According to MACE-MPA-0 (machine-learned potential), Y4SiSe3 (space group I4/mmm) has a polycrystalline shear modulus in the Voigt-Reuss-Hill approximation of 45.86 GPa, a Young's modulus (Voigt–Reuss–Hill average) of 113.5 GPa, a second-order elastic constant C11 of 189.9 GPa, a second-order elastic constant C12 of 20.88 GPa, a second-order elastic constant C13 of 20.56 GPa and a second-order elastic constant C33 of 150.1 GPa.

At the MACE-MPA-0 (machine-learned potential) level, Ta3Nb3Co4Cu2 (space group I4/mmm) shows a polycrystalline shear modulus in the Voigt-Reuss-Hill approximation of 50.50 GPa, a Young's modulus (Voigt–Reuss–Hill average) of 138.2 GPa, a highest zone-center phonon frequency of the computed cell of 200.5 cm-1, a Ta3Co2Cu–Nb3Co2Cu mixing energy (P4/mmm endmembers as reference) of -5.022 meV atom⁻¹, a VRH Poisson's ratio of 0.369 and an isotropic aggregate VP of 4.631 km s⁻¹.

At the MACE-MPA-0 (machine-learned potential) level, Co4Zn4Sn2SiGe (space group Imm2, #44) shows a polycrystalline shear modulus in the Voigt-Reuss-Hill approximation of 52.23 GPa, a Young's modulus (Voigt–Reuss–Hill average) of 136.1 GPa, a highest zone-center phonon frequency of the computed cell of 321.7 cm-1, a Co2Zn2SnSi–Co2Zn2SnGe mixing energy (Amm2 endmembers as reference) of 2.707 meV atom⁻¹, a VRH Poisson's ratio of 0.303 and an isotropic aggregate VP of 5.015 km s⁻¹.

At the SevenNet-l3i5 (machine-learned potential) level, Mg2LaPt (space group Cmcm, #63) shows a polycrystalline shear modulus in the Voigt-Reuss-Hill approximation of 14.61 GPa, a Young's modulus (Voigt–Reuss–Hill average) of 40.48 GPa, a highest zone-center phonon frequency of the computed cell of 219.2 cm-1, a VRH Poisson's ratio of 0.385, an isotropic aggregate VP of 3.413 km s⁻¹ and a S-wave velocity of the polycrystalline material of 1.476 km s⁻¹.

At the DFT (r2SCAN) level, zinc-blende indium phosphide shows a polycrystalline shear modulus in the Voigt-Reuss-Hill approximation of 34.73 GPa, a Young's modulus (Voigt–Reuss–Hill average) of 89.12 GPa, a second-order elastic constant C11 of 98.50 GPa, a second-order elastic constant C12 of 53.48 GPa, a second-order elastic constant C44 of 46.45 GPa and a VRH Poisson's ratio of 0.283. Experiment gives it a shear modulus of 34.3 GPa (isotropic average of measured elastic constants), a Young's modulus of 95 GPa (polycrystal), a C11 of 102 GPa (cubic, single crystal, 298 K), a C12 of 57.3 GPa (zinc-blende, single crystal, 298 K, average of three measurements, ultrasound velocity), a C44 of 45.6 GPa and a Poisson's ratio of 0.369 (zincblende, single crystal, 300 K, stress and transverse strain within {111} plane, from measured elastic constants, ultrasonic wave velocities).

According to DFT (r2SCAN), NaGaTe2 (space group I-42d) has a polycrystalline shear modulus in the Voigt-Reuss-Hill approximation of 7.17 GPa, a Young's modulus (Voigt–Reuss–Hill average) of 19.56 GPa, a second-order elastic constant C11 of 48.35 GPa, a second-order elastic constant C12 of 20.08 GPa, a second-order elastic constant C13 of 21.29 GPa and a second-order elastic constant C33 of 21.07 GPa.

According to EAM (force field), Ni3Pt3Al2 (space group Fmmm, #69) (remark: doubtful: it relaxed to a cell whose proportions differ from the given one's by over 8%) has a polycrystalline shear modulus in the Voigt-Reuss-Hill approximation of 49.92 GPa, a Young's modulus (Voigt–Reuss–Hill average) of 136.6 GPa, a Ni3Al–Pt3Al mixing energy (Pm-3m endmembers as reference) of -68.44 meV atom⁻¹, a VRH Poisson's ratio of 0.368, an isotropic aggregate VP of 4.358 km s⁻¹ and a S-wave velocity of the polycrystalline material of 1.989 km s⁻¹.

According to DFT (PBEsol), Cs3AgO (space group P63/mmc) has a polycrystalline shear modulus in the Voigt-Reuss-Hill approximation of 3.98 GPa, a Young's modulus (Voigt–Reuss–Hill average) of 10.24 GPa, a second-order elastic constant C11 of 15.15 GPa, a second-order elastic constant C12 of 4.40 GPa, a second-order elastic constant C13 of 1.73 GPa and a second-order elastic constant C33 of 26.45 GPa.

At the MACE-MPA-0 (machine-learned potential) level, La3CoGa3Ge2 (space group P-62m, #189) shows a polycrystalline shear modulus in the Voigt-Reuss-Hill approximation of 30.40 GPa, a Young's modulus (Voigt–Reuss–Hill average) of 78.54 GPa, a second-order elastic constant C11 of 77.63 GPa, a second-order elastic constant C12 of 48.86 GPa, a second-order elastic constant C13 of 47.45 GPa and a second-order elastic constant C33 of 140.4 GPa.

According to PET-OMat-S (machine-learned potential), YRhBi2 (space group C2/m, #12) has a polycrystalline shear modulus in the Voigt-Reuss-Hill approximation of 9.55 GPa, a Young's modulus (Voigt–Reuss–Hill average) of 27.10 GPa, a VRH Poisson's ratio of 0.420, an isotropic aggregate VP of 2.626 km s⁻¹, a S-wave velocity of the polycrystalline material of 0.978 km s⁻¹ and a Debye temperature ΘD from the average sound velocity of 112.5 K.

According to PET-OMat-S (machine-learned potential), V4WIr5 (space group P4/mmm) has a polycrystalline shear modulus in the Voigt-Reuss-Hill approximation of 132.5 GPa, a Young's modulus (Voigt–Reuss–Hill average) of 341.2 GPa, a second-order elastic constant C11 of 493.9 GPa, a second-order elastic constant C12 of 108.7 GPa, a second-order elastic constant C13 of 199.2 GPa and a second-order elastic constant C33 of 407.3 GPa.

According to hybrid DFT (HSE06), MgIn2Se2Te2 (space group C2) has a polycrystalline shear modulus in the Voigt-Reuss-Hill approximation of 14.30 GPa, a Young's modulus (Voigt–Reuss–Hill average) of 36.20 GPa, a VRH Poisson's ratio of 0.266, an isotropic aggregate VP of 3.041 km s⁻¹, a S-wave velocity of the polycrystalline material of 1.718 km s⁻¹ and a Debye temperature ΘD from the average sound velocity of 178.0 K.